triclinic Ca₁₀(AsO₄)₆(CO₃) in P1, #1 was studied in DFT-HSE06, where its calculated electronic band gap equals 5.67 eV. orthorhombic SrRu₂Si₂ in Fddd, #70 was studied in DFT-r2SCAN, where its bare conduction-electron plasma energy E_p equals 1.81 eV, its lowest of the three principal unscreened plasma energies equals 1.38 eV, its first (lowest) plasmon energy equals 17.13 eV, its solar absorptance α_s (opaque) equals 53 %, its visible light transmittance of a 10 nm film equals 32 % and its spectral width of the hyperbolic regime equals 0.00 eV. Within r²SCAN+U, tetragonal Ba₂CrZrO₆ in I4/mmm, #139 is found to have a cell volume per atom of 13.3 Å3/atom. Within DFT-r2SCAN, orthorhombic Cs₃RbOCl₂ in Immm, #71 is found to have a r2SCAN-calculated gap in the absence of spin-orbit effects of 0.92 eV. Within DFT-HSE06, Bi-2201 (Sr₂Bi₂CuO₆) in Cccm, #66 is found to have a calculated electronic band gap of 0.00 eV. orthorhombic LaGaO₃ in Imma, #74 was studied in DFT-HSE06, where its calculated min. direct gap equals 5.30 eV and its calculated band gap including spin-orbit coupling equals 5.20 eV. When LaGaO3 (Pnma) is measured, the band gap is 4.4 eV. When LaGaO3 (orthorhombic perovskite, Pnma) is measured, the band gap is 4.4 eV. cubic YMg₁₆Al₁₂ in I4̄3m, #217 was studied in DFT-r2SCAN, where its stiffness coefficient c11 equals 102 GPa, its stiffness coefficient c12 equals 33.2 GPa and its stiffness coefficient c44 equals 19.4 GPa. triclinic Ba₄FePu₃O₁₂ in P1̄, #2 was studied in r²SCAN+U shifted to the HSE06 gap, where its calculated absorption onset relative to the band gap equals 0.75 eV, its direct optical absorption onset E_onset at 10 μm⁻¹ equals 2.78 eV, its α_direct at λ = 589 nm equals 0.00 per μm and its limiting efficiency of a 0.5-micrometre-thick solar cell based on the direct absorption spectrum equals 8.1 %. Within DFT-HSE06, tetragonal Cs₂BaNp₂S₇ in I4/mmm, #139 is found to have a calculated electronic band gap of 1.27 eV. Within DFT-r2SCAN, monoclinic Ti₄Ta₂Sn₃C₃ in C2/c, #15 is found to have a Ti 3d partial density of states at the Fermi level per eV per Ti atom of 0.86, a Ta 5d partial density of states at the Fermi level per eV per Ta atom of 0.66, a Sn 5s partial density of states at the Fermi level per eV per Sn atom of 0.034, a Sn 5p partial density of states at the Fermi level per eV per Sn atom of 0.20 and a C 2p partial density of states at the Fermi level per eV per C atom of 0.063. monoclinic C₃H₅N₇O₇ in Pc, #7 was studied in r²SCAN+rVV10, where its CBM effective mass equals 16.00 m₀. monoclinic C₁₃H₉NOS in P2₁, #4 was studied in r²SCAN+rVV10, where its electron density-of-states effective mass equals 13 m₀, its 300 K effective density of conduction-band states N_C equals 1.2e+21 cm^-3, its energy distance from the lowest conduction band to the next equals 0.00 eV, its m_h* equals 5.3 m₀, its hole density-of-states effective mass equals 6.9 m₀ and its hole effective density of states (Nv) at 300 K equals 4.5e+20 cm^-3. Within DFT-r2SCAN, Ca2AgAu in P21/m is found to have a spectral reflectance R(λ) at 450 nm of 56 %, a spectral reflectance R(λ) at 550 nm of 58 %, a spectral reflectance R(λ) at 633 nm of 59 % and a spectral reflectance R(λ) at 650 nm of 61 %. tetragonal YPd₁₄Sn in P4/mmm, #123 was studied in DFT-r2SCAN, where its average imaginary part of the interband relative permittivity (800–2500 nm) equals 49. Within DFT-r2SCAN, Mg4Zr5 in I4/mmm is found to have a number of electrons in occupied 4d states per Zr atom of 3.4 and a normalized first moment of the occupied Zr 4d projected density of states about E_F of -1.17 eV. YCo4In6 in C2 was studied in DFT-r2SCAN, where its formation enthalpy equals -0.11 eV per atom.